Simulation summary

PBEsol+U predicts that Sr2TiGeO6 (Fm-3m) (remark: doubtful) has an electron band mass of 1.55 mₑ.
Experiment gives ZnGeN2 (Pna21) a = 5.45 Å (powder, neutron diffraction, on the paper's own axes). DFT (PBE) gives orthorhombic zinc germanium nitride (Pna21, No. 33) (-1.5% biaxial strain in the (100) plane) a lattice parameter along the a axis of 5.573 angstrom, a lattice constant b of 6.402 angstrom, a c-axis lattice parameter of 5.175 angstrom, a ρ_calc of 5.972 g/cm3, a mean distance to the closest neighbouring atom of 1.913 angstrom and a d_min(N–first shell) of 1.871 angstrom.
LAK predicts that orthorhombic ScPb2NbO6 (Amm2, No. 38) (-1% biaxial strain in the (001) plane) has an E_strain of 2.667 meV atom⁻¹ and a mean in-plane stress σ∥ (positive = tensile) of -2.684 GPa.
MACE-MPA-0 (machine-learned potential) predicts that orthorhombic ZrHf2O6 (C222, No. 21) (remark: without LO-TO splitting) has an ω_max(Γ) of 887 cm^-1.